{"compound": "Y2InCu3O6", "space_group": "C2/m", "system": "under 4 GPa pressure", "method": "DFT (PBEsol)", "cell volume per atom [Å³/atom]": 14.2}
{"compound": "Zn2HgO3", "space_group": "R-3m", "method": "SevenNet-0 (machine-learned potential)", "cell volume per atom [Å³/atom]": 12.7}
{"compound": "TiTaO4", "space_group": "I41md", "method": "SevenNet-l3i5 (machine-learned potential)", "cell volume per atom [Å³/atom]": 11.5}
{"compound": "AuBiOTe", "space_group": "Cmme", "system": "under 4.5 GPa pressure", "method": "HSE06 hybrid DFT", "cell volume per atom [Å³/atom]": 20.6}
{"compound": "Hf8Rh2AgAu", "space_group": "I4/mmm", "system": "(110) plane strained biaxially by -1%", "method": "DFT (PBEsol)", "cell volume per atom [Å³/atom]": 18.9}
{"compound": "GaAl6P2As5", "space_group": "R3m", "method": "GFN1-xTB (tight binding)", "cell volume per atom [Å³/atom]": 21.8}
{"compound": "W2ZnO4", "space_group": "Fd-3m", "system": "(111) plane strained biaxially by -2.25%", "method": "HSE06 hybrid DFT", "cell volume per atom [Å³/atom]": 10.9}
{"compound": "PbHg2ZnTe4", "space_group": "P-4m2", "method": "r2SCAN meta-GGA", "cell volume per atom [Å³/atom]": 36.3}
{"compound": "ordered CaIn0.5Ga0.5N", "space_group": "P4mm", "system": "under 6 GPa pressure", "method": "r2SCAN meta-GGA", "cell volume per atom [Å³/atom]": 16.0}
{"compound": "RbKAg2Se2", "space_group": "P4mm", "method": "r²SCAN+rVV10", "cell volume per atom [Å³/atom]": 26.5}
{"compound": "delta-AuSn", "space_group": "P63/mmc", "method": "MS1", "cell volume per atom [Å³/atom]": 22.3, "observed": "volume = 22.35 Å³/atom (diffraction)"}
{"compound": "BaSrS2O8", "space_group": "R-3", "system": "at 15 GPa", "method": "PBEsol0+SOC", "cell volume per atom [Å³/atom]": 11.8}
{"compound": "ordered Sn0.5Si0.5PbO4", "space_group": "C2/m", "method": "r2SCAN meta-GGA", "cell volume per atom [Å³/atom]": 11.9}
{"compound": "Ti2Ru6B", "space_group": "Fm-3m", "method": "SCAN+rVV10", "cell volume per atom [Å³/atom]": 13.2}
{"compound": "Cs2LiBiCl6", "space_group": "Fm-3m", "method": "SCAN+rVV10", "cell volume per atom [Å³/atom]": 28.8}
{"compound": "HfPdCoSi2", "space_group": "I-4m2", "method": "HSE06 hybrid DFT", "cell volume per atom [Å³/atom]": 14.2}
{"compound": "Cd2HgS2Te", "space_group": "Cm", "method": "Stillinger-Weber (force field)", "cell volume per atom [Å³/atom]": 27.6}
{"compound": "Na2BeGeSe3S", "space_group": "P1", "method": "r2SCAN meta-GGA", "cell volume per atom [Å³/atom]": 23.1}
{"compound": "Ta3Cr2", "space_group": "R-3m", "method": "r2SCAN meta-GGA", "cell volume per atom [Å³/atom]": 15.4}
{"compound": "CaPdRuSi2", "space_group": "I-4m2", "method": "MACE-MPA-0 (machine-learned potential)", "cell volume per atom [Å³/atom]": 17.1}
{"compound": "V3Nb5", "space_group": "P4/mmm", "method": "OFR2", "cell volume per atom [Å³/atom]": 16.0}
{"compound": "Sc3VO4Cl4", "space_group": "Fmm2", "method": "HSE06+D3(BJ)", "cell volume per atom [Å³/atom]": 17.4}
{"compound": "A15 V3Pb", "space_group": "Pm-3n", "method": "SCAN", "cell volume per atom [Å³/atom]": 15.5, "observed": "volume = 15.04 Å³/atom (diffraction)"}
{"compound": "CsTlCu2Br3Cl", "space_group": "P1", "method": "DFT (PBEsol)", "cell volume per atom [Å³/atom]": 32.7}